Computed values

| Formula | Symmetry | System | experiment | Functional | Result |
|---|---|---|---|---|---|
| paraelectric LiNbO3 | R-3c | - | LiNbO3 (hexagonal, R3c): formation enthalpy -1365.2 kJ/mol, or -2.8299 eV/atom (298 K) | r2SCAN meta-GGA | ΔE_f -2.76 eV per atom |
| monoclinic MnV2S6 | C2/m | - | - | r2SCAN+rVV10 | mean atomic volume 18.3 A^3/atom |
| rhombohedral Bi2FeAlO6 | R3 | - | - | r2SCAN+U | shear modulus of elasticity 52.1 GPa; Young's modulus (Y) 137 GPa; transverse contraction ratio 0.31; ρ_calc 8.34 g/cm^3; inverse volume compressibility 116 GPa; A^U 2.9 |
| rhombohedral Sr2Rh3Cu | R-3m | - | - | r2SCAN meta-GGA | density of electronic states at ε_F 0.60 per eV per atom |
| rhombohedral Ag6ThF12 | R-3 | - | - | r2SCAN meta-GGA | N(E_F) with SOC 0.54 per eV per atom |
| tetragonal Ti2AgIn3 | P4/mmm | - | - | r2SCAN meta-GGA | Bader volume averaged over Ti sites 14.0 Å3; Bader volume averaged over Ag sites 19.4 Å3; Bader volume averaged over In sites 22.7 Å3 |
| GdGaO3 | R-3c | - | - | r2SCAN meta-GGA | number of 4p electrons per gallium atom in filled states 0.7; Ga 4p-band center vs. VBM (occupied states) -3.56 eV; number of 2p electrons per oxygen atom in filled states 4.9; O 2p-band center vs. VBM (occupied states) -1.91 eV |
| orthorhombic magnesium tantalate | Pmn21 | - | - | r2SCAN meta-GGA | number of 5d electrons per tantalum atom in filled states 2.3; Ta 5d-band center vs. VBM (occupied states) -3.73 eV; number of 2p electrons per oxygen atom in filled states 5.0; O 2p-band center vs. VBM (occupied states) -2.30 eV |
| Cs2HgPb | Cmcm | - | - | HSE06 hybrid DFT | theoretical lowest direct bandgap 0.71 eV; theoretical fundamental gap including spin–orbit effects 0.77 eV; theoretical direct gap E_g,dir with spin-orbit coupling included 0.82 eV |
| Rb2PaPo3 | C2/m | - | - | r2SCAN+rVV10 | electron DOS effective mass 14 m_e; effective conduction band density of states (300 K) 1.4e+21 cm^-3; energy offset of the next same-spin conduction band 0.01 eV; valence-band density-of-states effective mass 27 m_e; 300 K effective density of valence-band states N_V 3.5e+21 cm^-3; spacing between the uppermost valence band and the next one of like spin 0.88 eV |
| Y3Cu3Ga8 | Immm | - | - | r2SCAN meta-GGA | R at λ = 450 nm 58 %; R at λ = 550 nm 57 %; R at λ = 633 nm 60 %; R at λ = 650 nm 61 % |
| monoclinic Ba6Ge2I3Cl | C2/m | - | - | r2SCAN+rVV10 | Ba 5d partial density of states at the Fermi level per eV per Ba atom 0.12; Ge 4s partial density of states at the Fermi level per eV per Ge atom 0.00; Ge 4p partial density of states at the Fermi level per eV per Ge atom 0.36; I 5p partial density of states at the Fermi level per eV per I atom 0.005; Cl 3p partial density of states at the Fermi level per eV per Cl atom 0.001 |
| Ti2V3Ru | P63/mmc | - | - | r2SCAN meta-GGA | average Bader charge of Ti 1.21 e; average Bader charge of V -0.06 e; average Bader charge of Ru -2.24 e |
| triclinic RbBrCl3 | P1 | - | - | r2SCAN+rVV10 | shortest Cl–Cl bond length 2.07 Å; shortest Br–Cl bond length 2.33 Å; shortest Rb–Cl bond length 3.25 Å |
| V6ReOs | P4/mmm | - | - | r2SCAN meta-GGA | theoretical fundamental gap including spin–orbit effects 0.00 eV |
| tetragonal FeNi5As | P4/mmm | - | - | r2SCAN meta-GGA | ΔE_f -0.14 eV per atom |
| triclinic C12H9ClN2O2Ru | P-1 | - | - | HSE06 hybrid DFT | theoretical lowest direct bandgap 3.54 eV; theoretical fundamental gap including spin–orbit effects 3.46 eV |
| trigonal Rb3CeNb2O8 | P-3m1 | - | - | r2SCAN+U | mean atomic volume 19.7 A^3/atom |
| monoclinic Sr6Pd2N | P21/c | - | - | r2SCAN meta-GGA | Sr 4d partial density of states at the Fermi level per eV per Sr atom 0.43; Pd 4d partial density of states at the Fermi level per eV per Pd atom 0.061; N 2p partial density of states at the Fermi level per eV per N atom 0.26 |
| monoclinic CH3NH3SnCl3 | Pm | 119Sn nuclear gamma resonance (NGR) spectrum | - | r2SCAN+rVV10 | isomer shift (IS) at the Sn site relative to CaSnO3 or SnO2 3.85 mm/s; Sn quadrupole splitting 0.86 mm/s; main component V_zz of the EFG tensor at Sn -10.3 ×10²¹ V/m²; η_Q(Sn) 0.14 |
| monoclinic Ba4LaPt3O12 | C2/m | - | - | r2SCAN meta-GGA | Bader volume averaged over Ba sites 24.0 Å3; Bader volume averaged over La sites 17.4 Å3; Bader volume averaged over Pt sites 12.3 Å3; Bader volume averaged over O sites 13.7 Å3 |
| monoclinic Sr4Mg3Ag2 | C2/m | - | - | r2SCAN meta-GGA | elastic modulus c46 -4.2 GPa |
| orthorhombic YPd2Zn10 | Fmmm | - | - | r2SCAN meta-GGA | main component V_zz of the EFG tensor at Y -4.29 ×10²¹ V/m²; η_Q(Y) 0.51; main component V_zz of the EFG tensor at Pd -6.23 ×10²¹ V/m²; η_Q(Pd) 0.73; absolute value of the nuclear quadrupole coupling constant of palladium 99.5 MHz; highest zero-field quadrupole resonance frequency of the Pd nuclei 27.5 MHz |
| TaNiPd2 | I4/mmm | - | - | r2SCAN meta-GGA | N(E_F) with SOC 0.38 per eV per atom |
| rhombohedral barium zirconate | R-3c | - | BaZrO3 (Pm-3m): optical gap 4.76 eV (assuming an indirect gap, at an unstated temperature, from a Tauc plot of transmission, on a single crystal) | HSE06 hybrid DFT | theoretical fundamental gap including spin–orbit effects 4.67 eV |
| monoclinic Y6Sb3As2Te | C2/m | - | - | r2SCAN+rVV10 | width of the energy range where the principal components of Re ε differ in sign 0.00 eV; mean interband ε″ (800–2500 nm) 2.8 |
| trigonal Sr3Mn2GaO9 | P-3m1 | - | - | r2SCAN+U | width of the energy range where the principal components of Re ε differ in sign 0.00 eV; mean interband ε″ (800–2500 nm) 1.1 |
| trigonal La3PtGa5O14 | P321 | - | - | GW (G₀W₀@r2SCAN) | theoretical band-gap energy 4.71 eV |
| monoclinic Ba3SrNi2 | C2/m | - | - | r2SCAN+rVV10 | mean atomic volume 41.6 A^3/atom |
| monoclinic C34H28CaN2O8P2 | C2 | - | - | r2SCAN+rVV10 | compression modulus 15 GPa |
| monoclinic Na3BiSiO4(CO3) | P21/m | - | - | r2SCAN meta-GGA | theoretical band-gap energy 3.77 eV |
| orthorhombic Y2MnNiAl4 | Amm2 | - | - | r2SCAN meta-GGA | net magnetic moment μ 0.00 μB per atom |